Computed values

Na<sub>3</sub>POS<sub>3</sub> (sodium trithiophosphate) (space group Cmc2<sub>1</sub>), Se dopant on a S site (5-fold site), 16.7% Se | PBE0-1/3 | computed largest gap near E<sub>F</sub>: 5.076 eV | computed HOMO-LUMO energy gap ΔE<sub>HL</sub>: 5.076 eV
CsF<sub>2</sub> (space group I4/mmm), neutral Cs self-interstitial, 30-atom cell | DFT-r2SCAN | computed largest gap near E<sub>F</sub>: 1.130 eV | computed HOMO-LUMO energy gap ΔE<sub>HL</sub>: 1.130 eV
ilmenite lithium niobate, Te dopant on a Nb site, 1 in 8 | DFT-r2SCAN | computed largest gap near E<sub>F</sub>: 2.700 eV | computed HOMO-LUMO energy gap ΔE<sub>HL</sub>: 0.343 eV [measured: undoped LiNbO3 (trigonal, R3c): band gap = 4.2 eV (single crystal)]
YGa2AlN4 (space group Pmm2) | M06 | computed largest gap near E<sub>F</sub>: 3.572 eV | computed HOMO-LUMO energy gap ΔE<sub>HL</sub>: 3.572 eV
Ba<sub>10</sub>Sr<sub>5</sub>O<sub>13</sub>Br<sub>2</sub> (space group C2/m), close pair | DFT-PBEsol | computed largest gap near E<sub>F</sub>: 2.296 eV | computed HOMO-LUMO energy gap ΔE<sub>HL</sub>: 0.000 eV
YSc3Al3N7 (space group Cm) | DD-r2SCANH | computed largest gap near E<sub>F</sub>: 1.717 eV | computed HOMO-LUMO energy gap ΔE<sub>HL</sub>: 1.717 eV
In2GaP2As (space group I-4m2) | DFT-PBEsol | computed largest gap near E<sub>F</sub>: 0.386 eV | computed HOMO-LUMO energy gap ΔE<sub>HL</sub>: 0.386 eV
Ca<sub>4</sub>Te<sub>3</sub>Se (space group Pm-3m) | GW (G0W0 from r2SCAN) | computed largest gap near E<sub>F</sub>: 3.045 eV | computed HOMO-LUMO energy gap ΔE<sub>HL</sub>: 3.045 eV
WMoSe<sub>4</sub> (space group R3m), neutral Se vacancy defect (site 1 of 4), 24-atom cell | DFT (LDA) | computed largest gap near E<sub>F</sub>: 0.528 eV | computed HOMO-LUMO energy gap ΔE<sub>HL</sub>: 0.528 eV [measured: Mo0.5W0.5Se2 (monolayer, P63/mmc): optical gap = 1.65 eV (monolayer, 12 K, photoluminescence)]
AgPd2AuO4 (space group P2/m) | DFT-HSE06 | computed largest gap near E<sub>F</sub>: 0.588 eV | computed HOMO-LUMO energy gap ΔE<sub>HL</sub>: 0.588 eV
Ba3Ca3As2P4 (space group P-62m), neutral O interstitial, 36-atom cell | DFT-HSE06 | computed largest gap near E<sub>F</sub>: 0.710 eV | computed HOMO-LUMO energy gap ΔE<sub>HL</sub>: 0.710 eV
Ca2TiO4 (space group Fddd), neutral Ti vacancy, 28-atom cell | DFT-PBEsol (remark: doubtful: the run may have ended in a false, metastable or unconverged electronic or spin state) | computed largest gap near E<sub>F</sub>: 1.961 eV | computed HOMO-LUMO energy gap ΔE<sub>HL</sub>: 0.477 eV
Mg<sub>2</sub>CdSe<sub>3</sub> (space group Cc), P dopant on a Se site (site 2 of 3), 1 in 18 | DFT-HSE06 | computed largest gap near E<sub>F</sub>: 1.488 eV | computed HOMO-LUMO energy gap ΔE<sub>HL</sub>: 1.093 eV | net spin magnetisation per cell: 1 μ_B | highest spin moment of any atom: 0.310 μ_B
Zn<sub>3</sub>PBrI<sub>2</sub> (space group Pm), Ge dopant on a P site, 1 in 4 | DFT-HSE06 | computed largest gap near E<sub>F</sub>: 1.068 eV | computed HOMO-LUMO energy gap ΔE<sub>HL</sub>: 0.601 eV | net spin magnetisation per cell: 1 μ_B | highest spin moment of any atom: 0.231 μ_B
Na2CdSiSe4 (space group I-42m), neutral Se interstitial, 32-atom cell | DFT-r2SCAN | computed largest gap near E<sub>F</sub>: 2.127 eV | computed HOMO-LUMO energy gap ΔE<sub>HL</sub>: 2.127 eV
CaInVF<sub>6</sub> (space group P312), neutral Ne interstitial defect, 27-atom cell | DFT-HSE06 (remark: doubtful) | computed largest gap near E<sub>F</sub>: 3.237 eV